{"formula": "orthorhombic AgC₂N₃", "sg": "No. 62", "xc": "DFT (PBEsol)", "calculated band-gap energy [eV]": 3.27}
{"formula": "rhombohedral RbGeCl₃", "sg": "No. 148", "xc": "WC", "calculated band-gap energy [eV]": 4.18, "lab value": "RbGeCl3 (P21/m): optical gap = 3.9 eV (powder, UV-visible absorption edge)"}